Benchmark for Na2ZrF6 (P21/c)

### Volume
| source | value | notes |
|---|---|---|
| r2SCAN | 13.15 Å³/atom | calculated |
| PBE0 | 13.58 Å³/atom | calculated |
| measured | 13.34 Å³/atom | diffraction |